1. hexagonal CdSe: WC volume 28.7 Å³ per atom; vs lab value: volume 28.05 Å³/atom (diffraction)
2. BaAg2SiSe4 [I-42m], +1.5% biaxial strain in the (001) plane: DFT-r2SCAN volume 26.6 Å³ per atom
3. NiGaP [F-43m]: r²SCAN-L volume 14.2 Å³ per atom
4. SrZn [R-3m]: DFT-PBEsol volume 32.9 Å³ per atom